Computed values

Calculations on KLi2CuO2 [I4mm] with AM05 yield a conduction-band effective mass of 0.85 mₑ.

With PBE, we obtain for B2 CsBr an atomic volume of 42.4 Å³ per atom.

With PBE+D3, we obtain for La6ZnGeC2 [P4/mmm] a formation enthalpy of -0.17 eV per atom.

Calculations on Ge2CdZnO4 [Cm] with PBE yield a formation enthalpy of -1.10 eV per atom.

Calculations on SnSi5C6 [P3m1] with r2SCAN yield a calculated VBM–CBM gap of 1.24 eV.

Calculations on GeTe [P63/mmc] with r2SCAN yield a Fermi-level density of states of 0.143 states/eV per atom and an energy relative to the rock-salt phase of 64.53 meV atom⁻¹.

Calculations on Pb2GeSn [P3m1] (at 2 GPa) with r2SCAN yield a length of lattice vector a of 4.487 Å, a lattice parameter c of 15.34 Å, a volumetric mass density of 7.522 g cm⁻³, a mean nearest-neighbour (NN) spacing of 2.765 Å, a shortest Pb–neighbor distance in the first coordination shell of 2.719 Å and a distance from Pb to its farthest first-shell neighbor of 2.935 Å.

Calculations on SnSi5C3Ge3 [Cm] with r2SCAN yield a near-Fermi-level density of states (DOS, window half-width ≈ 0.4 eV) of 0.203 states/eV per atom.

With PBE, we obtain for YTiAl2O6 [I-42m] (on the lattice of YLuAl2O6) a highest spin moment of any atom of 0.876 μ_B.

With PBEsol, we obtain for hexagonal-diamond Ge [P6_3/mmc] (remark: without LO-TO splitting) a highest optical phonon frequency at Γ of 288 cm^-1. Measurements on it find a highest zone-centre phonon of 299 cm⁻¹ (4-layer polytype, powder, Raman).

Calculations on rock-salt AgBr ((111)-plane biaxial strain: -0.5%) with PBEsol (remark: doubtful) yield a directionally averaged hole effective mass (harmonic mean) of 0.493 mₑ. When unstrained AgBr (Fm-3m) is measured, the hole mass is 0.79 m_e (single crystal, polaron mass; one of two values from band anisotropy, cyclotron resonance).

Calculations on InGa2N3 [P3m1] ((0001)-plane biaxial strain: -1%) with GFN1-xTB (tight binding) yield an atomic volume of 14.1 Å³ per atom.

With HSE06@PBE, we obtain for K2HI [P4/mmm] (1 GPa) a calculated Eg^dir of 3.867 eV.

Calculations on MgZnSn2O6 [R3] ((0001)-plane biaxial strain: -2.4%) with HSE06@PBE yield a calculated VBM–CBM gap of 3.99 eV.

Calculations on Li2NiF5 [C2/c] with PBE+U yield a formation enthalpy of -2.59 eV per atom.

Calculations on Mg2SnGeO6 [R3] with PBEsol (remark: doubtful: it includes the strain energy of another functional's geometry) yield a formation enthalpy of -2.16 eV per atom.

Calculations on PtPdSi2 [Pmn2_1] ((010)-plane biaxial strain: -1%) with r2SCAN yield a calculated VBM–CBM gap of 0.00 eV.

Calculations on MnCo [Pm-3m] ((111)-plane biaxial strain: +3%) with SCAN yield a calculated VBM–CBM gap of 0.00 eV.

With PBE+U, we obtain for K2Sb2Co2O7 [C2/m] a length of lattice vector a of 10.05 Å, a lattice parameter b of 5.934 Å, a lattice parameter c of 8.338 Å and a β (conventional cell) of 93.70 degrees.

With PBEsol, we obtain for Co4NiSi10 [R-3m] (+4.5% shear, axes [1-100] and [0001]) a near-Fermi-level density of states (DOS, window half-width ≈ 0.4 eV) of 0.299 states/eV per atom, a strain-induced change in total energy of 5.895 meV atom⁻¹ and a shear stress τ of 3.340 GPa.

With LDA, we obtain for GaBN2 [Pmm2] (1.5 GPa) an atomic volume of 10.5 Å³ per atom.

Calculations on Rb3ZnCl5 [I4/mcm] with PBE yield a calculated Eg^dir of 4.418 eV.

With PBE+D3, we obtain for SnCuO2 [P4mm] a near-Fermi-level density of states (DOS, window half-width ≈ 0.2 eV) of 0.330 states/eV per atom and a ⟨vF⟩ of 4.032 10⁵ m/s.

With PET-OMat-S (machine-learned potential), we obtain for antiperovskite Ti3InC [Pm-3m] a formation enthalpy of -0.57 eV per atom.

Calculations on AgCuIn [P3m1] with LDA yield a near-Fermi-level density of states (DOS, window half-width ≈ 0.2 eV) of 0.307 states/eV per atom.

With PBE0+D3(BJ)-ATM, we obtain for Mg2CdZn2Te5 [Imm2] (+1.5% biaxial strain in the (010) plane) a calculated Eg^dir of 2.770 eV.

With GFN1-xTB (tight binding), we obtain for rutile TiO2 [P42/mnm] (+3% biaxial strain in the (100) plane, other dimensions held) a frequency of the lowest Γ-point optical mode (negative values denote imaginary frequencies) of -220.5 cm^-1.

With LAK, we obtain for ordered InP0.8As0.2 [I-4m2] a conduction-band effective mass of 0.08 mₑ.

With PET-MAD-S 1.6 (machine-learned potential), we obtain for Cs2SnBrI5 [I4mm] ((001)-plane biaxial strain: -1.2%) a strain-induced change in total energy of 0.475 meV atom⁻¹ and a mean in-plane stress (negative in compression) of -0.166 GPa.

With PBE, we obtain for HfTa2NbN4 [P-6m2] (P-6m2 ordering, 40% unlike pairs) a calculated VBM–CBM gap of 0.00 eV.

With PET-OMAD-S+D3(BJ) (machine-learned potential), we obtain for Cd6S5Se [P-4m2] a Hill-averaged shear modulus GH of 14.74 GPa, an E_Hill of 41.05 GPa, a c11 of 89.09 GPa, a c12 of 43.18 GPa, a c13 of 58.21 GPa and a c33 of 73.54 GPa.

Calculations on Pb2HfTiO6 [I4mm] (+2% biaxial strain parallel to (100), zero out-of-plane strain) with r2SCAN yield a mean nearest-neighbour (NN) spacing of 2.064 Å, a shortest Hf–neighbor distance in the first coordination shell of 1.934 Å and a distance from Hf to its farthest first-shell neighbor of 2.394 Å.